First-principles data

We ran r2SCAN+rVV10 on CaY2Te7 (Cmmm) and found that its volume is 31.1 Å³/atom.

When NaY2AgS4 (P2/m, monoclinic) is calculated with r2SCAN, the volume is 22.0 Å³/atom.

When W2ReTcB2 (Cm, monoclinic) is calculated with r2SCAN, the volume is 11.8 Å³/atom.

When ZnAl2 (Pnma, orthorhombic) is calculated with r2SCAN, the volume is 15.6 Å³/atom.

We ran r2SCAN+U on LiNi2CrO4 (Fmmm, orthorhombic) and found that its volume is 8.9 Å³/atom.

We ran r2SCAN on MgGeF6 (R-3, rhombohedral) and found that its volume is 11.9 Å³/atom.

When In2Bi (Imma, orthorhombic) is calculated with r2SCAN, the volume is 30.0 Å³/atom.

We ran r2SCAN+rVV10 on Tl2InTe2Se2 (P-4m2) and found that its volume is 31.2 Å³/atom.

When YCuH2 (P-6m2) is calculated with r2SCAN, the volume is 12.7 Å³/atom.

We ran r2SCAN on ζ-Ti4N3 and found that its volume is 10.7 Å³/atom.

When zircon-type CaCrO4 is calculated with r2SCAN, the volume is 13.6 Å³/atom. Experiment gives it a volume of 13.89 Å³/atom (diffraction).

We ran r2SCAN on Ca2Mg2Cd (I4/mmm, tetragonal) and found that its volume is 28.1 Å³/atom.

We ran r2SCAN on BaIrAs (P213, cubic) and found that its volume is 25.0 Å³/atom.

When ordered Na0.5Li2.5Sn (R-3m, rhombohedral) is calculated with r2SCAN, the volume is 19.1 Å³/atom.

When In2SiF6 (P-3m1, trigonal) is calculated with r2SCAN+rVV10, the volume is 14.8 Å³/atom.

We ran HSE06 on NaTl2BiF6 (Fm-3m, cubic) and found that its volume is 18.7 Å³/atom.

We ran r2SCAN on LiZnSi (P-6m2, hexagonal) and found that its volume is 15.2 Å³/atom.

When FeRu3 (P63/mmc) is calculated with r2SCAN, the volume is 13.1 Å³/atom.

When VO2F (Cc, monoclinic) is calculated with r2SCAN, the volume is 12.3 Å³/atom.

We ran r2SCAN on Sm3CuSnS7 (P63, hexagonal) and found that its volume is 22.2 Å³/atom.

When Y3CdTe4 (Pm-3m, cubic) is calculated with PBE, the volume is 29.9 Å³/atom.

When Sn2TeCl2 (R-3m) is calculated with r2SCAN+rVV10, the volume is 30.3 Å³/atom.

When Zr3NbN4 (Pm-3m) is calculated with r2SCAN, the volume is 11.7 Å³/atom.

We ran r2SCAN+rVV10 on K3Cu3P2 (Cmcm, orthorhombic) and found that its volume is 23.0 Å³/atom. Experimentally, K3Cu3P2 (R-3m) has a volume of 23.53 Å³/atom (diffraction).

We ran r2SCAN on Nb3Co3Sb4 (I-43d, cubic) and found that its volume is 17.3 Å³/atom.

When Li3H2F (Cmcm, orthorhombic) is calculated with r2SCAN, the volume is 9.4 Å³/atom.

We ran r2SCAN on HfTi2S6 (C2/m, monoclinic) and found that its volume is 21.4 Å³/atom.

When Au2(SO4)3 (P-42c, tetragonal) is calculated with r2SCAN+rVV10, the volume is 20.1 Å³/atom.

We ran r2SCAN on Na3RhSi (P4/nmm, tetragonal) and found that its volume is 25.9 Å³/atom.

We ran r2SCAN+rVV10 on CdTaVO6 (Cm, monoclinic) and found that its volume is 12.4 Å³/atom.

When PbTiO3 (R3m, rhombohedral) is calculated with r2SCAN+rVV10, the volume is 12.4 Å³/atom. As measured, PbTiO3 (P4mm) has a volume of 12.63 Å³/atom (diffraction).

We ran optB86b-vdW on Tl2PbO2 (R-3m, rhombohedral) and found that its volume is 21.2 Å³/atom.